According to DFT (r2SCAN), BaRh$_{2}$Cu [R3m] has a bulk modulus of 78 GPa.
At the DFT (r2SCAN) level, the (010) surface of Mg2ZnSe2S [Cmc21] shows a surface energy of 0.49 J/m².
According to PBEsol+DMFT at 600 K with a fixed double counting, paramagnetic, GdMgPd [P-62m] has a paramagnet's gap by DMFT of 0.0 eV, a mass enhancement by DMFT of 1.00, an electronic heat capacity coefficient γ by DMFT, per formula unit of 5.0 mJ/(mol K²), an instantaneous local moment by DMFT of 0.691 μB and a lasting local moment by DMFT of 0.02 μB.
At the hybrid DFT (HSE06) level, NaInO2 [R-3m] shows a theoretical band gap of 3.60 eV. In experiments on NaInO2 (R-3m), the band gap is 3.85 eV (powder, diffuse reflectance).
At the r2SCAN+rVV10 level, the (100) facet of In$_{7}$Te [Fm$\bar{3}$m] shows a surface energy of 0.47 J/m².
According to DFT (r2SCAN), TiCu$_{3}$ [Fm$\bar{3}$m] (non-spin-polarized) has a volume of 12.6 Å³ per atom.
At the DFT (PBEsol) level, the (10-12) surface of Zr5Sn3 [P63/mcm] shows a work function of 4.07 eV.
According to hybrid DFT (HSE06), ordered CaTe$_{0.25}$S$_{0.75}$ [Pm$\bar{3}$m] has a theoretical band gap of 3.03 eV.
At the DFT (r2SCAN) level, ScTi2Co3 [P4/mmm] (no spin) shows a shear modulus of 57.6 GPa and a Young's modulus of 154 GPa.
At the DFT (r2SCAN) level, TiNbIr$_{2}$ [P4/mmm] shows a theoretical band gap of 0.00 eV.
According to DFT (r2SCAN), Mn$_{5}$Os$_{3}$ [Amm2] (non-spin-polarized) has a formation energy of 0.29 eV per atom.
According to a learned potential, quasi-harmonic to first order, on a structure that the potential relaxed and DFT didn't, zircon-type ZrSiO$_{4}$ has a thermal expansion along c at 300 K by a learned potential of 4.1 10⁻⁶/K. In the lab, it shows a linear thermal expansion coefficient of 6.2 10⁻⁶/K (zircon, single crystal, along c).
According to the RPA on the spins' coupling (on r2SCAN+U's orbitals), Mn$_{7}$F$_{16}$ [R$\bar{3}$] has a lead of parallel spins by the RPA of -6 meV per magnetic atom.
According to DFT (r2SCAN), NaRh2O4 [Pnma] (remark: the magnetic order is undecided) has a net magnetic moment of 0.14 μB per atom.
According to DFT (r2SCAN), the (010) surface of Cs3AuPb4 [Pmmn] has a surface energy of 0.17 J/m².
At the DFT (r2SCAN) level, the (011) facet of α-zinc pyrovanadate shows a surface energy of 0.56 J/m².